Within MACE-MPA-0+D3(BJ) (machine-learned potential), In2Al2PAs3 (space group Pmm2) is found to have a heat of formation of -0.31 eV/atom. Within SevenNet-0 (machine-learned potential), ordered SnS0.5Se0.5 (space group No. 25) (under uniaxial strain of +0.75% in the [001] direction) is found to have an E(ε) − E(0) of 0.070 meV per atom and a uniaxial stress (tension positive) of 0.110 GPa. Within TPSS, MnCo (space group No. 187) (under uniaxial strain of +3% in the [0001] direction) is found to have an electronic DOS in a window of about ±0.2 eV centered on the Fermi energy of 1.382 states/eV per atom and a Fermi-surface average of vF of 3.127 10⁵ m/s. Within MACE-MPA-0 (machine-learned potential), L12 LuPd3 is found to have a volume of 17.4 A^3/atom. When it is measured, the volume is 16.35 Å³/atom (diffraction). Within AM05, ordered Sn0.5Ge0.5 (space group No. 216) (remark: doubtful) is found to have an electronic DOS in a window of about ±0.2 eV centered on the Fermi energy of 0.058 states/eV per atom. Within PET-OMat-S (machine-learned potential), Sn3S4Se2 (space group No. 164) (remark: doubtful: it includes the strain energy of another functional's geometry) is found to have a heat of formation of -0.34 eV/atom. Y2In2AlN5 (space group R-3m) (+3% biaxial strain in the (0001) plane) was studied in PBE, where its me* equals 0.16 m_0. Within PBE, Ba3PBi (space group No. 187) (remark: doubtful: the gap is so narrow that the bands may be inverted) is found to have a hole eff. mass (directional harmonic avg.) of 0.957 m_0. TiOsP (space group No. 189) was studied in PBE, where its computed energy gap equals 0.00 eV. Measurements on it find a band gap of 0 eV (C22 (Fe2P type), a metal, no gap). AgO (space group No. 131) was studied in r2SCAN, where its lowest optical phonon frequency at Γ (imaginary shown as negative) equals 115.9 cm⁻¹. Ti3VO6 (space group R3) (+1.5% uniaxial strain along [11-20]) was studied in PBEsol (remark: doubtful), where its electronic DOS in a window of about ±0.2 eV centered on the Fermi energy equals 0.273 states/eV per atom. HfSiS (space group No. 129) was studied in PBE+D3(BJ), where its volume equals 16.2 A^3/atom. Experiment gives it a volume of 16.52 Å³/atom (diffraction). SrPbGeO4 (space group P212121) (+2.25% biaxial strain in the (010) plane, other dimensions held) was studied in PBE, where its average nearest-neighbour interatomic distance equals 1.968 Å, its shortest O nearest-neighbour distance equals 1.772 Å and its longest O–neighbour distance in the first coordination sphere equals 1.809 Å. Within HSE06@PBE, Al6PAs3Sb2 (space group Pmm2) is found to have a computed energy gap of 1.47 eV. Within r2SCAN, zinc-blende SiGe (space group F-43m) is found to have a heat of formation of 0.02 eV/atom. Within PET-OMat-S (machine-learned potential), TaTiC2 (space group No. 123) is found to have a bulk modulus B0 of 281 GPa. Within LDA, alpha-cristobalite SiO2 (space group No. 96) (at 5 gigapascals) is found to have a hole eff. mass (directional harmonic avg.) of 1.855 m_0. Within r2SCAN, HfMo2N3 (space group No. 187) is found to have an electronic DOS in a window of about ±0.4 eV centered on the Fermi energy of 0.396 states/eV per atom. Within PBEsol, TiHf2NbO8 (space group P2) (-0.75% uniaxial strain along [010]) (remark: doubtful: the average over energy may be far from the value at the Fermi level itself, and can even change the other way) is found to have an electronic DOS in a window of about ±0.4 eV centered on the Fermi energy of 0.330 states/eV per atom and a spin polarization around the Fermi energy of 52.10 %. Within PBE, rock-salt LaP is found to have a volume of 27.7 A^3/atom. As measured, LaP (Fm-3m) has a volume of 27.34 Å³/atom (diffraction). A two-dimensional (2D) nanosheet of ordered BiAsSe0.5S1.5Te was studied in PBEsol (remark: doubtful), where its conduction band minimum below the vacuum level equals 4.82 eV. Ba2VNbO6 (space group No. 123) was studied in PBEsol, where its net spin moment equals 0.15 μ_B/atom. Nb2AlC MAX phase (space group No. 194) (-3% isotropic strain within the (11-20) plane) was studied in PBE, where its a-axis length equals 3.065 Å, its c equals 13.52 Å, its volumetric mass density equals 6.615 g/cm^3, its average nearest-neighbour interatomic distance equals 2.309 Å, its shortest Al nearest-neighbour distance equals 2.801 Å and its longest Al–neighbour distance in the first coordination sphere equals 3.190 Å. Experiment gives unstrained Nb2AlC (P63/mmc) a = 3.107, c = 13.888 Å (polycrystal, aluminium-poor samples) and a density of 6.44 g/cm³ (ceramic). Al3NPAs (space group No. 44) was studied in r2SCAN (remark: doubtful), where its hole eff. mass (directional harmonic avg.) equals 0.371 m_0. Within rigid-ion Morse (force field), ordered Mg0.6Zn0.4O (space group No. 12) (+1.6% isotropic strain within the (001) plane) is found to have a volume of 9.5 A^3/atom. Ga2NP (space group No. 115) was studied in PBE, where its heat of formation equals -0.25 eV/atom. Within PBE+U, VGaO2F2 (space group No. 15) is found to have an a-axis length of 10.61 Å, a b-axis lattice constant of 5.091 Å, a c of 5.646 Å and an angle β between the conventional lattice vectors a and c of 94.50 deg. Fe7Co5Ni2 (space group No. 65) was studied in PBE, where its a-axis length equals 4.017 Å, its b-axis lattice constant equals 28.10 Å, its c equals 2.862 Å, its volumetric mass density equals 8.256 g/cm^3, its average nearest-neighbour interatomic distance equals 2.457 Å and its shortest Ni nearest-neighbour distance equals 2.453 Å. Within PBE, a two-dimensional (2D) nanosheet of ordered W0.5Mo0.5Se2 (in-plane εxx = εyy = +2%) is found to have a hole eff. mass (directional harmonic avg.) of 0.509 m_0, an E(ε) − E(0) of 10.04 meV per atom and an avg. in-plane σ2D (tension > 0) of 2.553 N/m. MoRuN (space group I-4m2) (at 4 GPa) was studied in r2SCAN, where its a-axis length equals 4.128 Å, its c equals 8.141 Å, its volumetric mass density equals 10.10 g/cm^3, its average nearest-neighbour interatomic distance equals 2.055 Å, its shortest Ru nearest-neighbour distance equals 2.068 Å and its longest Ru–neighbour distance in the first coordination sphere equals 2.169 Å. Within LDA, ordered WS1.5Se0.5 (space group No. 164) (remark: doubtful: it includes the strain energy of another functional's geometry) is found to have a heat of formation of -0.91 eV/atom. Within PET-MAD-S 1.6 (machine-learned potential), SnZrO3 (space group No. 221) (at 5 gigapascals) is found to have a longitudinal acoustic velocity (polycrystalline average) of 6.920 km/s, a shear sound speed (polycrystalline) of 3.652 km/s and an elastic-constant Debye temperature TD of 505.8 K.